Formula  Symmetry  Method  Atomic volume [Å3/atom]  measured
C₁₄H₁₄AgClN₄O₆  C2/c  r²SCAN+rVV10  9.4  -
Hf₂TiNi₄Sb₄  I4̄2m  r²SCAN  19.3  -
Y₃Rh₂IrIn₃  P6̄2m  r²SCAN  21.2  -
Tl₃La₂CeTe₆  C2/m  r²SCAN+rVV10  37.1  -
CrNi₅Rh₂  I4/mmm  r²SCAN  11.7  -
La2CdO2Se2  P42/nmc  r²SCAN  22.3  -
CuCm3SnS7  P63  r²SCAN  22.3  -
Y₂Rh₄Sn₃  Cmce  r²SCAN  19.5  -
KSiF6  R-3m  r²SCAN  13.3  -
Cu₂O₂F  I4/mmm  r²SCAN  13.6  -
Hf₄NiZn₃  P4/mmm  r²SCAN  17.2  -
LaIr3Sn2  P6/mmm  r²SCAN  20.2  -
Tl₂USb₂S₆  P1̄  r²SCAN+rVV10  28.4  -
MnPdPtZn  I4̄m2  r²SCAN  14.4  -
TiPd4Sn  C2/m  r²SCAN  15.7  -
Na3ScAl2Se6  C2/m  r²SCAN  21.7  -
Sr₃Sc₂Bi₄  C2/m  r²SCAN+rVV10  34.6  -
C₄H₁₂Cu₃N₂₀  P1̄  r²SCAN+rVV10  10.2  volume = 11.12 Å³/atom (296 K, diffraction)
Cs₂Rb₃ReO₆  C2/m  r²SCAN  19.9  -
InZrF₅  C2/c  r²SCAN  18.4  -
Co₂CrGe Heusler alloy  -  r²SCAN  11.5  -
ScSeO4  Pc  r²SCAN  14.1  -
K7Au3O2  I4/mmm  r²SCAN  30.4  -
TiMnRh6  P4/mmm  r²SCAN  13.9  -
CaNdInBr₆  P3̄1c  r²SCAN+rVV10  36.4  -
FeNi3Rh  P1  r²SCAN  11.6  -
Zn₂PaNpO₈  C2/m  r²SCAN  12.9  -
Pb₃FeF₉·H₂O  P1̄  r²SCAN+U  13.4  volume = 13.47 Å³/atom (293 K, diffraction)
Zr₂PdZn₁₆  R3m  r²SCAN  14.7  -
SrRh₄As₃  P4/mmm  r²SCAN  18.1  -
Ca₂YNbO₆  Pc  r²SCAN  13.0  -
FrCuPaSe₃  Cmcm  r²SCAN+rVV10  30.1  -